Formula; Symmetry; System; measured; Functional; Remark; Result
rocksalt zirconium nitride (0 0 1); Fm-3m; 13.7 Å film; -; GGA-PBE; doubtful: it includes the strain energy of another functional's geometry; surface energy per unit area 1.34 J m-2
wurtzite zinc oxide (10-10); -; 5.7 Å film; ionisation energy 8 eV ((10-10) face); GGA-PBE; -; ionization potential 5.84 eV
AlGaN2; R-3m; neutral Ga vacancy, 28-atom cell; -; r2SCAN+rVV10; doubtful: the moment doesn't fit the electron count, so bands are partly filled on this k-mesh; "M_tot per cell 0.577 μ_B; largest atomic spin magnetic moment 0.039 μ_B"
2H-vanadium disulfide; P63/mmc; ultrathin sheet, 1 layer; -; PBE+D3(BJ); -; cleaving energy 0.55 J m-2
ZnSiCl6; R-3; neutral Zn monovacancy, 32-atom cell; -; r²SCAN; -; "M_tot per cell 2 μ_B; largest atomic spin magnetic moment 0.127 μ_B"
Al3PAs2 (11-20); P3m1; 9.9 Å film; -; PET-OMat-S (machine-learned potential); -; surface energy per unit area 0.75 J m-2
PtHg2GaPb2; R-3m; neutral Pb monovacancy, 24-atom cell; -; LDA; -; density of electronic states g(E) within roughly 0.4 eV on either side of the Fermi level 0.420 states/eV per atom
HfZrTiN3; Imm2; -; -; SevenNet-l3i5 (machine-learned potential); -; lowest Γ-point phonon frequency excluding acoustic modes (imaginary reported as negative) 128.8 1/cm
LaYAl2O6; R32; neutral Al monovacancy, 40-atom cell; -; r²SCAN; -; "M_tot per cell 3 μ_B; largest atomic spin magnetic moment 0.534 μ_B"
InGaAl2N4 (1 0 0); I-4; 11.4 Å film; -; GGA-PBE; -; ionization potential 4.71 eV
orthorhombic tantalum(V) nitride (0 0 1); -; 5.1 Å film; Ta3N5 (orthorhombic, Cmcm): ionisation energy 6.2 eV (nanostructure, UPS); LDA; -; ionization potential 5.27 eV
Al4TaNb3O16; Immm; Sc substitutional on Al (site 1 of 2), 1 in 4; -; HSEsol; -; "calculated largest eigenvalue gap in the neighborhood of the Fermi level 3.204 eV; calculated highest occupied to lowest unoccupied eigenvalue gap 3.204 eV"
CuPt-ordered Ga2PAs (11-20); -; 7.8 Å film; -; r²SCAN; -; ionization potential 5.39 eV
BaIr2P2; I4/mmm; Ca substitutional on Ba, 1 in 5; -; GGA-PBEsol; -; substitution energy 0.73 eV
Sn2CGe; R3m; -; -; PET-OMat-S (machine-learned potential); -; bulk modulus B 62 GPa
SnSi2N4; P21/m; -; -; GGA-PBEsol; -; static k value 10.4
magnesium germanium nitride; P3m1; -; -; MACE-MPA-0 (machine-learned potential); -; volume per atom 12.5 Å³/atom
aluminum oxide; -; (0001)-oriented film, about 9 Å thick; -; GGA-PBEsol; -; conduction band minimum below the vacuum level 1.79 eV
ferroferric oxide; Fd-3m; -; ordered moment 3.82 μB (single crystal, for Fe, 298 K, A (tetrahedral) site, 1.2% Ti, room temperature uncertain); WC; not the ground state; "density of electronic states g(E) within roughly 0.4 eV on either side of the Fermi level 0.850 states/eV per atom; near-EF spin polarization -91.62 %; largest atomic spin magnetic moment 3.269 μ_B"
Nb4CN3; Pm-3m; -; -; GGA-PBEsol; doubtful: it includes the strain energy of another functional's geometry; ΔH_mix relative to NbC (Fm-3m) and NbN (Fm-3m) -2.537 meV per atom
ThIr3B2; P6/mmm; Pd substituting for Ir, 1 in 18; -; GGA-PBEsol; -; substitution energy 0.42 eV
CuPt-ordered InGaAs2; R3m; (11-20) surface, 4.2 Å film; -; LDA; -; ionization potential 5.24 eV
Sc2AlAs3 (0 0 1); Immm; 5.7 Å film; -; LDA; doubtful: it includes the strain energy of another functional's geometry; surface energy per unit area 1.57 J m-2
Fe3Sn; P63/mmc; -; ordered moment 2.27 μB (single crystal, for Fe, 2 K, SQUID saturation magnetisation per Fe); GGA-PBEsol; -; "density of electronic states g(E) within roughly 0.2 eV on either side of the Fermi level 0.642 states/eV per atom; near-EF spin polarization -8.04 %; largest atomic spin magnetic moment 2.208 μ_B"
ZrTa2C3 (0 1 0); Immm; 4.6 Å film; -; GGA-PBE; -; "average nearest-neighbor distance 2.176 Å; vertical distance between the film's topmost and bottommost nuclei 2.419 Å; shortest nearest-neighbor distance 2.129 Å"
gamma-In2Se3; P61; neutral Cu interstitial, 30-atom cell, Se-rich; -; GGA-PBEsol; doubtful; E_form 0.50 eV
HfSnS2Se2; -; Sb substituting for Sn in a sheet, 16.7% Sb; -; PW91; -; vacuum work function 6.07 eV
Mg2Zn (10-10); P-62m; 4.6 Å film; -; WC; -; calculated band gap 0.00 eV
InGaAlAs3 (11-20); P3m1; 8.3 Å film; -; PBEsol+D3; -; conduction band minimum below the vacuum level 3.98 eV
YbBiSb; Amm2; (100) surface, 11.4 Å film; -; GGA-PBE; -; vacuum work function 3.80 eV
ZrTaC2 (1 1 0); P4/mmm; 6.9 Å film; -; GGA-PBEsol; doubtful: it includes the strain energy of another functional's geometry; surface energy per unit area 1.77 J m-2
In2GaTe3; P-3m1; -; -; r²SCAN; -; density of electronic states g(E) within roughly 0.4 eV on either side of the Fermi level 0.416 states/eV per atom